Simulation summary

[MACE-MPA-0 (machine-learned potential)] sodium vanadium sulfide (NaVS2) [C2/m], (001)-plane biaxial strain: +4.5%, cell clamped out of plane: energy difference ΔE with respect to the unstrained lattice = 20.07 meV atom⁻¹, mean in-plane stress σ∥ (positive = tensile) = 3.767 GPa
[DFT-PBEsol] BiOF [R-3m], biaxial ε∥ = -2.4%, (0001) plane: atomic volume = 14.9 Å3/atom; vs measured: unstrained BiOF (P4/nmm): volume = 14.66 Å³/atom (diffraction)